PBEsol, Reuss's bound at 300 K gives wolframite-type GaNbO4 a Reuss bulk modulus at 300 K by PBEsol of 196 GPa. r2SCAN+U gives Li7Co3O10 [C2/m] (species: O2, start: crystal) (remark: the crystal is unstable) an energy to give off O2 of -0.52 eV per molecule. r2SCAN+U fit to orders, Monte Carlo predicts that triclinic CoCrF6 [P-1, no. 2] (transition: Curie) has a Curie temperature by the fit to orders of 196 K. r2SCAN+rVV10 predicts that tetragonal FeCrF6 [P4_2nm, no. 102] has a splitting of the conduction edge between the spins of 2.64 eV. HSE predicts that tetragonal PH4Br [P4/nmm, no. 129] has a calculated band gap of 5.31 eV. RPBE predicts that orthorhombic RbBF4 [Pnma, no. 62] (compare: elements) has a volume in RPBE of 18.65 Å³ per atom and a formation energy in RPBE of -2.960 eV per atom. Measurements on it find a volume of 15.61 Å³/atom (diffraction) and a formation enthalpy of -1880 kJ/mol. r²SCAN gives tetragonal Mg2Zr6Pt [I4/mmm, no. 139] a formation energy of -0.23 eV/atom. r²SCAN gives orthorhombic V2BeB [Amm2, no. 38] a density of 5.19 g/cm³, an energy above competing phases of 87 meV/atom, a cohesive energy of 5.34 eV/atom and a states at Fermi level of 0.50 per eV per atom. HSE gives rhombohedral TbCu3S3 [R-3, no. 148] (remark: 4f levels left out) a calculated band gap of 2.29 eV. When TbCu3S3 (trigonal, P-3) is measured, the band gap is 1.62 eV (conductivity). AFQMC on cohesion (with the RPA's size correction) predicts that monoclinic BaCdH4 [P2_1/m, no. 11] has a cohesive energy by AFQMC of 2.33 eV per atom and a share of the cohesive energy that comes from correlation of 31 %. an independent-particle absorption spectrum (r2SCAN+D4, shifted to HSE06's gap) predicts that orthorhombic HfONH [Pnma, no. 62] (gap: HSE06, wavelength: 589, thickness: 500) has a calculated height of the onset of absorption above the band gap of 0.22 eV, a spread of the onset of absorption between polarisations of 0.15 eV, an absorption coefficient at 589 nm of 0.00 per μm, a limiting solar efficiency of a film 500 nm thick of 0.0 %, a refractive index at 589 nm of 2.25 and a birefringence at 589 nm of 0.077. GGA-PBE gives tetragonal Cr2RuP [I-42m, no. 121] a largest atomic moment of 0.82 μB, a magnetisation of 0.00 T, a size of the spin polarisation at Fermi level of 0.0 % and a lead of parallel spins over the best other order of -3 meV per magnetic atom. r²SCAN gives Cu2ZnSiSe4 [Pmn21] an electronic permittivity by r2SCAN of 8.03. r²SCAN predicts that Mg3MnN [Pm-3m] has a volume of 15.9 Å³/atom. GGA-PBE predicts that Sc2Hf5O13 [Cm] has a formation energy of -3.44 eV/atom. r2SCAN+rVV10 predicts that Na2NiTi5O12 [Pm] has a bulk modulus of 79 GPa.